Simulation summary

Crystal & Symmetry & Case & lab value & Functional & Remark & Average volume per atom [Å3/atom] \\
\hline
AlN & P63/mmc & - & AlN (P63mc): volume = 10.43 Å³/atom (diffraction) & optB88-vdW & - & 15 \\
Ga3Y & Pm-3m, no. 221 & - & - & r²SCAN & - & 19 \\
As2O9S2 & P2_1/c, no. 14 & under an applied pressure of 1.5 GPa & As2O9S2 (P21/c) at ambient pressure: volume = 14.13 Å³/atom (diffraction) & rVV10 & - & 13 \\
Cd4Mg3S2Se5 & R3m, no. 160 & ε_biax = +1.2% in the (11-20) plane & - & HSE & - & 21 \\
Cu4Fr3Rb & Pmmm, no. 47 & ε_biax = -1% in the (001) plane & - & vdW-DF2 & - & 45 \\
Ca5Au2 & C2/c & - & volume = 31.50 Å³/atom (diffraction) & GGA-PBEsol & - & 31 \\
O3RuSr & P2_1/m, no. 11 & - & O3RuSr (Pnma): volume = 12.08 Å³/atom (diffraction) & r²SCAN & - & 13 \\
AlInSe4Sr & P4/nbm, no. 125 & - & - & MACE-MPA-0 (machine-learned potential) & - & 30 \\
O2S & P4_2/mbc, no. 135 & - & O2S (Aea2): volume = 18.45 Å³/atom (143 K, diffraction) & optB88-vdW & - & 14 \\
SrPbSi & Pnma & - & - & MACE-MPA-0 (machine-learned potential) & - & 29 \\
CrTe2 & Pnnm, no. 58 & ε_biax = -0.5% in the (001) plane & - & GGA-PBEsol & not the ground state & 23 \\
MoN4Na2Si & I-4, no. 82 & ε_biax = +4.5% in the (001) plane & - & r2SCAN+D3(BJ)-ATM & - & 14 \\
Ge5Mg2O8Zn & P4mm, no. 99 & - & - & rev-vdW-DF2 & - & 14 \\
Cu3TaS3Te & R3m & - & - & HSE & - & 23 \\
Ir3Pt2Al5 & P4/mmm & - & - & GGA-PBEsol & - & 14 \\
CsGeSb & P6_3mc, no. 186 & - & - & MACE-MPA-0 (machine-learned potential) & - & 36 \\
CAuClSe & Cmcm & - & - & r2SCAN+D3(BJ) & - & 26 \\
chalcopyrite GeMgP2 & - & ε_biax = +2% in the (001) plane & - & HSE & - & 22 \\
CoIn2Si2 & C2/m, no. 12 & - & - & r²SCAN & - & 17 \\
Se8SnV2Zr & P-3m1, no. 164 & spin polarisation off & - & rev-vdW-DF2 & - & 22 \\
Ni4Rh & I4/mmm, no. 139 & ε_biax = -1% in the (001) plane & - & rVV10 & - & 12 \\
MnPSe4 & C2/m & - & - & rev-vdW-DF2 & - & 21 \\
Co2O6PdRh & R3, no. 146 & R3 ordered phase, 75% dissimilar pairs & - & GGA-PBEsol & - & 10 \\
CH3SiNO & Pnma, no. 62 & - & - & rVV10 & - & 12 \\
ordered Sn0.5Ge0.4375Si0.0625 & P3m1, no. 156 & ε_biax = +1.5% in the (11-20) plane & - & GGA-PBEsol & - & 29 \\
WTi2IrO8 & Cmm2 & -0.75% uniaxial strain along [001] & - & r²SCAN & - & 11 \\
CrSi & P2_13, no. 198 & ε_biax = -1.5% in the (110) plane & unstrained CrSi (P213): volume = 12.33 Å³/atom (diffraction) & r²SCAN & - & 12 \\
Cd4O5Sn & I4, no. 79 & - & - & GGA-PBEsol & - & 14 \\
AlCoGe & I-4m2, no. 119 & - & - & r²SCAN & - & 14 \\
ordered TaW0.8Mo0.2 & P4/mmm, no. 123 & - & - & rev-vdW-DF2 & - & 17 \\
MgS4Se2Zn5 & P3m1, no. 156 & under an applied pressure of 1 GPa & - & GGA-PBEsol & - & 20 \\
CIN & R3m, no. 160 & under an applied pressure of 1 GPa & - & r2SCAN+D3(BJ)-ATM+SOC & - & 23 \\